Calculated properties

Experimentally, PtB (P63/mmc) has a volume of 9.91 Å³/atom (diffraction).
Task: estimate the r2SCAN result for PtB (P63/mmc).
Answer: volume per atom 11.0 Å³ per atom